compound, symmetry, case, method, remark, result, measured
HfNiP2, P4/nmm, "Au_{Ni} defect, 1 in 8", HSE06, -, density of states within about 0.4 eV of the Fermi level 0.236 states/eV per atom, -
NbMo7, R-3m, "Ta substituting for Nb, 1 in 4", HSE06, -, density of states within about 0.4 eV of the Fermi level 0.402 states/eV per atom, -
Pb2ZrTiO6, Pmm2, "F substituting for O (next to 2 Ti), 16.7% F", r2SCAN, -, net spin moment of the cell 0.969 μB; largest spin moment on one atom 0.861 μB, -
Cu2NiMn(100) surface, I-4m2, 5.4 Å film, PET-OMat-S (machine-learned potential), -, surface energy 1.9 J/m2, -
Ga2Rh2Sr(010) surface, Fddd, 10.5 Å film, PBEsol, -, surface energy 1.5 J/m2, -
NbAgCs2S4(010) surface, Fddd, 10.6 Å film, r2SCAN, -, computed smallest direct gap 1.716 eV, -
InPdBa(010) surface, C2/m, 7.1 Å film, HSE06, -, computed band gap 0.0 eV, -
BaAs2P(001) surface, C2/m, 4.5 Å film, r2SCAN, -, electron affinity 1.9 eV, -
VPdNi4, F-43m, -, HSE06, -, density of states within about 0.4 eV of the Fermi level 0.558 states/eV per atom, -
Ag3Cu3La2Sr, P-62m, -, PET-OMAD-S (machine-learned potential), doubtful: it relaxed to a cell whose proportions differ from the given one's by over 8%, formation energy -0.1 eV/atom, -
Cu9Co4Ru, P-6m2, "Au_{Cu} defect (site 3 of 5), 11.1% Au", PBEsol, -, lattice constant a 2.555 Å; lattice constant c 29.38 Å; mean distance from the doped site to its 12 nearest neighbours 2.704 Å; change in volume per atom 4.921 %, -
HfGe2SiO8, C2/m, "neutral Si-on-Ge antisite, 24-atom cell, from the pure elements", LDA, doubtful: it includes the strain energy of another functional's geometry, formation energy -2.6 eV, -
IrB3, P-6m2, "V_{B}^0 defect (6-fold site), 72-atom cell", r2SCAN, -, mean outward shift of the defect site's first shell of neighbours 0.002 Å; largest shift of a host atom 0.103 Å, -
YKTe2(10-10) surface, R-3m, 5.1 Å film, sX-LDA, -, computed smallest direct gap 0.982 eV, -
chalcopyrite MgSiAs2, I-42d, "Cr substituting for Si, 1 in 16", WC, -, computed widest gap near the Fermi level 0.646 eV; computed gap between filled and empty levels 0.646 eV, undoped MgSiAs2 (I-42d): optical gap = 1.83 eV (at an unstated temperature)
L12 Ni3Ge, Pm-3m, -, r2SCAN, -, Poisson's ratio (Hill average) 0.302; longitudinal speed of sound in a polycrystal 6.055 km/s; transverse speed of sound in a polycrystal 3.223 km/s; elastic Debye temperature 481.5 K, -